Crystal & Symmetry & System & Theory & Remark & Result & experiment \\
\hline
tetragonal In2GaP3 & I-4m2 & - & PET-OMat-S (machine-learned potential) & - & E_f -0.27 eV per atom & - \\
monoclinic Li4Nb3Mn3Te2O16 & Cm & under uniaxial strain of +1.2% in the [010] direction & r²SCAN & not the ground state & calculated energy band gap 0.84 eV & - \\
orthorhombic SiO2 & Pna2_1 & under uniaxial strain of +3.6% in the [001] direction & GGA-PBEsol & - & volume per atom 15.4 Å^3/atom & unstrained SiO2 (P3221): volume 12.57 Å³/atom (diffraction) \\
orthorhombic TiNbMo2 & Imm2 & - & GGA-PBEsol & - & electronic density of states near the Fermi level (within about 0.2 eV) 0.843 states/eV per atom; mean Fermi speed 4.384 10⁵ m/s & - \\
orthorhombic CuGaSeTe & I2_12_12_1 & under biaxial strain of +3% in the (001) plane & DFT-LDA & without LO-TO splitting & maximum zone-center phonon frequency (no LO-TO splitting) 220 cm⁻¹ & - \\
hexagonal AuGa3 & P6_3/mmc & - & rVV10 & doubtful: it includes the strain energy of another functional's geometry & E_f 0.01 eV per atom & - \\
tetragonal CaYSbS & P4/mmm & - & GGA-PBEsol & - & lowest ω_opt(Γ) (< 0 if imaginary) 38.33 cm⁻¹ & - \\
cubic perovskite BaRuO3 & Pm-3m & - & GGA-PBEsol & doubtful & net magnetic moment μ 0.22 μB per atom & saturation moment per atom 0.16 μB (3C cubic perovskite) \\
InSbSe2Te & R3m & - & DFT-LDA & - & volume per atom 26.6 Å^3/atom & - \\
B2 CoFe & - & - & GGA-PBEsol & - & net magnetic moment μ 2.26 μB per atom & saturation moment per atom 2.42 μB (ordered alloy) \\
monoclinic CsNaH2O2 & Pm & - & GGA-PBEsol & - & average electron effective mass 0.48 m0 & - \\
tetragonal ZnO & P4/nmm & - & DFT-LDA & doubtful: it relaxed to a cell whose proportions differ from the given one's by over 8% & volume per atom 10.4 Å^3/atom & ZnO (P63mc): volume 11.90 Å³/atom (293 K, diffraction) \\
rhombohedral SnPbSe2 & R-3m & under biaxial strain of -1.2% in the (10-10) plane & GGA-PBEsol & - & strain energy per atom 2.207 meV atom⁻¹; average in-plane stress (tensile positive) -1.077 GPa & - \\
BiSbSeTe2 & - & two-dimensional (2D) nanosheet & GGA-PBE & doubtful & ionization energy 5.61 eV & - \\
tetragonal Ba2ZrTiO6 & P4/mmm & under uniaxial strain of -2% in the [110] direction & GGA-PBE & - & volume per atom 14.1 Å^3/atom & - \\
zinc-blende MgSe & F-43m & - & GGA-PBEsol & - & incompressibility 48 GPa & MgSe (Fm-3m): bulk modulus 62.8 GPa (powder, energy-dispersive X-ray diffraction under pressure) \\
tetragonal Ge3Si & P-4m2 & - & GGA-PBE & - & Debye temperature derived from elastic moduli 390.5 K & - \\
Sc2GaAlO6 & P-6m2 & -3.6% biaxial strain in the (0001) plane & GGA-PBEsol & - & volume per atom 10.2 Å^3/atom & - \\
TaNbN2 & P3m1 & - & GGA-PBEsol & - & electronic density of states near the Fermi level (within about 0.2 eV) 0.247 states/eV per atom; mean Fermi speed 3.303 10⁵ m/s & - \\
tetragonal Hf5SiN8 & I-4 & - & GGA-PBE & - & average electron effective mass 1.48 m0 & - \\
trigonal GaAlAs2 & P3m1 & - & r²SCAN & - & average electron effective mass 0.16 m0 & - \\
GeS & - & two-dimensional (2D) nanosheet, εyy = +2.4%, other strain components zero, y in-plane and ⊥ shortest lattice vector & DFT-LDA & - & conduction band minimum below the vacuum level 3.57 eV & - \\
Zr4Cr3N7 & C2/m & - & GGA-PBEsol & - & electronic density of states near the Fermi level (within about 0.4 eV) 0.356 states/eV per atom; DOS spin polarization near EF 1.47 %; maximum spin magnetic moment on a single atom 2.587 μ_B & - \\
hexagonal Ru3Pt & P-6m2 & under biaxial strain of -1% in the (0001) plane & GGA-PBEsol & - & electronic density of states near the Fermi level (within about 0.2 eV) 1.033 states/eV per atom; strain energy per atom 5.683 meV atom⁻¹; average in-plane stress (tensile positive) -6.598 GPa & - \\
hexagonal RuCu & P-6m2 & - & BLYP & - & electronic density of states near the Fermi level (within about 0.2 eV) 1.410 states/eV per atom; mean Fermi speed 3.310 10⁵ m/s & - \\
VO2 & - & two-dimensional (2D) nanosheet, lattice fixed to that of NbO2 & GGA-PBEsol & - & E_vac − EF 7.60 eV & - \\
rhombohedral InAlSb2 & R-3m & - & r2SCAN+D4 & - & electronic density of states near the Fermi level (within about 0.2 eV) 0.582 states/eV per atom; mean Fermi speed 7.597 10⁵ m/s & - \\
tetragonal InBi & P4/nmm & - & GGA-PBE & - & length of lattice vector a 4.972 Å; c 5.011 Å; density 8.681 g/cm3; avg. NN distance rNN 3.167 Å; smallest first-neighbour distance of indium 3.167 Å; longest In bond length in the first coordination shell 3.933 Å & a = 5.01 Å (tetragonal P4/nmm, powder XRD refinement) \\
tetragonal HCl & I4mm & at 4 gigapascals & r2SCAN+D3(BJ) & doubtful & length of lattice vector a 3.499 Å; change in cell volume -22.97 % & - \\
trigonal CdZn3Te4 & P3m1 & - & r²SCAN & - & directionally averaged hole effective mass (harmonic mean) 0.308 m0 & - \\
Ag3AsSe3 & R3c & -3% biaxial strain in the (0001) plane & GGA-PBE & - & directionally averaged hole effective mass (harmonic mean) 0.536 m0; strain energy per atom 2.708 meV atom⁻¹; average in-plane stress (tensile positive) -0.575 GPa & - \\
monoclinic FeCo2Se4 & C2/m & - & PET-OMat-S (machine-learned potential) & - & volume per atom 16.9 Å^3/atom & - \\